HSE06 hybrid DFT run on La3Ti3Al2C2 in Fmmm finished: theoretical band gap = 0.0 eV
AM05 run on Sr2AuCu in Fm-3m finished: theoretical band gap = 0.0 eV
SOGGA11-X run on Al2Se5 in I4/m, -1% uniaxial strain along [100] finished: theoretical band gap = 3.9 eV
HSE06 hybrid DFT run on Hg2Cd3S4Se in R3m finished: theoretical band gap = 0.8 eV
HSE06 hybrid DFT run on zinc metasilicate ilmenite, under an applied pressure of 2.5 GPa finished: theoretical band gap = 6.1 eV
OFR2 run on HfWSi in Ima2 finished: theoretical band gap = 0.0 eV
GW (G0W0@r²SCAN) run on H2InIBr4 in P1 finished: theoretical band gap = 4.9 eV
r²SCAN+rVV10 run on 1T-titanium disulfide in P-3m1, uniaxially strained by +2% along [11-20] finished: theoretical band gap = 0.2 eV [experimental value: unstrained TiS2 (C6, P-3m1): optical gap 0.7 eV (298 K, Ti1+xS2, x near 0)]
AM05 run on c-boron phosphide, under +4.5% shear between [001] and [110] finished: theoretical band gap = 0.8 eV [experimental value: unstrained BP (F-43m): band gap 2.0 eV (300 K)]
HSE06 hybrid DFT run on Mg2Zn4S5Se in P3m1 finished: theoretical band gap = 2.9 eV
optPBE-vdW run on CoIrNi2Cu8 in I4/mmm finished: theoretical band gap = 0.0 eV
r2SCAN meta-GGA run on PtAgCuAl3 in Pmm2 finished: theoretical band gap = 0.0 eV
GGA-PBEsol run on AgInGa4S4Se4 in P-42m, under +2.25% shear between [110] and [001] finished: theoretical band gap = 0.3 eV
AM05 run on RbBrF2 in P63/mmc, (0001) biaxial strain, ε∥ = +2%, ε⊥ = 0 finished: theoretical band gap = 2.7 eV
r2SCAN meta-GGA run on Hf6SeS5 in P-62m finished: theoretical band gap = 0.0 eV
rSCAN run on Ni8Al3C in P422 finished: theoretical band gap = 0.0 eV
DFT-LDA run on MnIr3 in P4/mmm (remark: not the ground state) finished: theoretical band gap = 0.0 eV
HSE06 hybrid DFT run on Bi2O2S (bismuth oxysulfide) in C2/c finished: theoretical band gap = 2.0 eV
GW (G0W0@r²SCAN) run on AgAuS in P21/m finished: theoretical band gap = 1.2 eV
GW (G0W0@r²SCAN) run on Mg4N2Se in Cmcm finished: theoretical band gap = 2.1 eV
HSE06 hybrid DFT run on CaCu2O3 in Cmmm finished: theoretical band gap = 0.0 eV
HSE06 hybrid DFT run on wurtzite-derived Zn3MoN4 finished: theoretical band gap = 3.3 eV
PBEsol0 run on rhombohedral aluminum carbide in R-3m, under +3.6% shear between [0001] and [11-20] finished: theoretical band gap = 2.8 eV [experimental value: unstrained Al4C3 (R-3m): band gap 3.0 eV (approximate value)]
HSE06 hybrid DFT run on ScNaS2 in R-3m, in the unit cell of ScInS2 finished: theoretical band gap = 2.6 eV
vdW-DF2 run on Cu3Ti-type Cu3Sn (remark: doubtful: it relaxed to a cell whose proportions differ from the given one's by over 8%) finished: theoretical band gap = 0.0 eV [experimental value: Cu3Sn (phase not stated): band gap 0 eV (a metal, no gap)]
N12-SX run on BaMgAsF in P4/nmm finished: theoretical band gap = 2.0 eV
HISS run on La6InSn3 in Pmm2 (remark: doubtful: it relaxed to a cell whose proportions differ from the given one's by over 8%) finished: theoretical band gap = 0.0 eV
revM06 run on alpha-Zr2N2S finished: theoretical band gap = 3.1 eV [experimental value: Zr2N2S (P63/mmc): optical gap 2.9 eV (film, nanostructure, 99 nm, ellipsometry)]
M06-SX run on BaSr2W2O9 in R3m finished: theoretical band gap = 4.7 eV
HLE17 run on Hf2IrCu in Fm-3m, on the lattice of Hf2FeCu finished: theoretical band gap = 0.0 eV
HSE06 hybrid DFT run on Hf2NiIr in Fm-3m finished: theoretical band gap = 0.0 eV
vdW-DF run on Ca4AsSe2Cl in I4/mmm finished: theoretical band gap = 1.8 eV